When a tellurium-for-selenium substitution (Te_Se) (site 1 of 6) in a sheet of WMo4S4Se6 (substituted fraction x = 1/12) is calculated with MS1, the calculated largest gap near E_F is 1.701 eV and the calculated occupied-unoccupied gap is 1.701 eV.
When neutral germanium on the tellurium site (Ge_Te) (next to 3 Sb) in a sheet of GeSb2Te4 (28-atom simulation cell) is calculated with DFT-LDA, the calculated largest gap near E_F is 0.346 eV and the calculated occupied-unoccupied gap is 0.000 eV.
When a nickel-for-rhodium substitution (Ni_Rh) in cubic LiZrRhSn (F-43m) (substituted fraction x = 1/8) is calculated with HSE06 hybrid DFT, the calculated largest gap near E_F is 1.299 eV, the calculated occupied-unoccupied gap is 0.000 eV, the total magnetic moment per cell is 1 μB and the largest on-site spin moment is 0.179 μB.
When CsKMgPb (Ama2) is calculated with HISS, the calculated largest gap near E_F is 0.330 eV and the calculated occupied-unoccupied gap is 0.330 eV.
Experimentally, NiF2 (P42/mnm) has a band gap of 9.0 eV. Experimentally, NiF2 (rutile, P42/mnm) has an ordered moment of 2 μB (for Ni). When orthorhombic NiF2 (Cmmm) is calculated with HSE06 hybrid DFT, the calculated largest gap near E_F is 5.990 eV, the calculated occupied-unoccupied gap is 5.990 eV and the largest on-site spin moment is 1.783 μB.
We ran GGA-PBEsol on FrHO (Cmc21) and found that its calculated largest gap near E_F is 2.993 eV and its calculated occupied-unoccupied gap is 2.993 eV.
When a sheet of Hf3TiS4Se4 is calculated with r2SCAN meta-GGA, the calculated largest gap near E_F is 0.588 eV and the calculated occupied-unoccupied gap is 0.588 eV.
We ran HSE06 hybrid DFT on a cadmium-for-molybdenum substitution (Cd_Mo) (site 2 of 2) in monoclinic Zn3Mo2O9 (P2_1/m) (substituted fraction x = 1/4) and found that its calculated largest gap near E_F is 1.581 eV, its calculated occupied-unoccupied gap is 1.454 eV, its total magnetic moment per cell is 4 μB and its largest on-site spin moment is 0.868 μB.
In experiments on undoped YZnAsO (P4/nmm), the band gap is 1.9 eV (optical). When a neutral yttrium-site vacancy (V_Y) in rhombohedral YZnAsO (R-3m) (32-atom simulation cell) is calculated with GGA-PBEsol, the calculated largest gap near E_F is 1.201 eV and the calculated occupied-unoccupied gap is 0.000 eV.
When a neutral Zr interstitial in ZrTi2O6 (C2) (36-atom cell) is calculated with DD-r2SCANH, the calculated largest gap near E_F is 4.297 eV and the calculated occupied-unoccupied gap is 1.951 eV.
When K substituting for Sr in Sr2H3NO6 (P-62m) (1 in 4) is calculated with r2SCAN+D4, the calculated largest gap near E_F is 3.441 eV and the calculated occupied-unoccupied gap is 0.000 eV.
We ran HSE06+D3(BJ) on CuC2N3 (Cmcm) and found that its calculated largest gap near E_F is 3.761 eV and its calculated occupied-unoccupied gap is 3.761 eV.
When KNaSn2Cl6 (R3) is calculated with RS-DDH, the calculated largest gap near E_F is 4.423 eV and the calculated occupied-unoccupied gap is 4.423 eV.
We ran HSE06 hybrid DFT on Sr2GeS4 (P21/m) and found that its calculated largest gap near E_F is 3.311 eV and its calculated occupied-unoccupied gap is 3.311 eV.
We ran DSH on a neutral O interstitial in CsScHgF6 (P312) (27-atom cell) and found that its calculated largest gap near E_F is 8.471 eV and its calculated occupied-unoccupied gap is 8.471 eV.
When a gallium-for-beryllium substitution (Ga_Be) (next to 4 Te) in orthorhombic Be2Hg2STe3 (Pmm2) (substituted fraction x = 1/8) is calculated with HSE06 hybrid DFT, the calculated largest gap near E_F is 0.623 eV and the calculated occupied-unoccupied gap is 0.000 eV.
When a neutral arsenic-site vacancy (V_As) (next to 2 Al and 2 In) in orthorhombic InGa2AlAs4 (Pmm2) (32-atom simulation cell) is calculated with HSE06 hybrid DFT, the calculated largest gap near E_F is 0.595 eV and the calculated occupied-unoccupied gap is 0.000 eV.
We ran DFT-LDA on a neutral hydrogen interstitial defect (H_i) in trigonal CaInAlF6 (P312) (27-atom simulation cell) and found that its calculated largest gap near E_F is 2.254 eV and its calculated occupied-unoccupied gap is 0.597 eV.
We ran HSEsol on triclinic K3Ag3Os3I2Cl16 (P1) (dopants on nearby sites) and found that its calculated largest gap near E_F is 1.502 eV, its calculated occupied-unoccupied gap is 1.128 eV, its total magnetic moment per cell is 6 μB and its largest on-site spin moment is 1.334 μB.
Measurements on undoped Cu2CdSiS4 (Pmn21) find a band gap of 2.52 eV (powder, UV/Vis/NIR diffuse reflectance). When a calcium-for-copper substitution (Ca_Cu) in orthorhombic Cu2CdSiS4 (Pmn2_1) (substituted fraction x = 1/8) is calculated with r2SCAN meta-GGA, the calculated largest gap near E_F is 1.152 eV and the calculated occupied-unoccupied gap is 0.000 eV.
Measurements on undoped ScCuO2 (3-layer polytype, R-3m) find an optical gap of 3.88 eV (powder, UV-vis absorption spectra). When a lead-for-scandium substitution (Pb_Sc) in delafossite ScCuO2 (R-3m) (substituted fraction x = 1/13) is calculated with HLE17, the calculated largest gap near E_F is 2.540 eV and the calculated occupied-unoccupied gap is 0.306 eV.
When neutral nitrogen on the carbon site (N_C) in cubic Cs2LiCoC6N6 (Fm-3m) (32-atom simulation cell) is calculated with HSE06 hybrid DFT, the calculated largest gap near E_F is 3.122 eV, the calculated occupied-unoccupied gap is 3.122 eV, the total magnetic moment per cell is 1 μB and the largest on-site spin moment is 0.758 μB.
Experimentally, undoped ZrO2 (monoclinic, P21/c) has a band gap of 5.83 eV (direct). When Ce substituting for Zr in monoclinic ZrO2 (P21/c) (1 in 8) is calculated with HSE06 hybrid DFT, the calculated largest gap near E_F is 4.043 eV and the calculated occupied-unoccupied gap is 4.043 eV.
When neutral aluminum on the arsenic site (Al_As) (site 3 of 5) in monoclinic In2Al3As5 (Cm) (30-atom simulation cell) is calculated with r2SCAN meta-GGA (remark: doubtful: the moment doesn't fit the electron count, so bands are partly filled on this k-mesh), the calculated largest gap near E_F is 0.802 eV and the calculated occupied-unoccupied gap is 0.000 eV.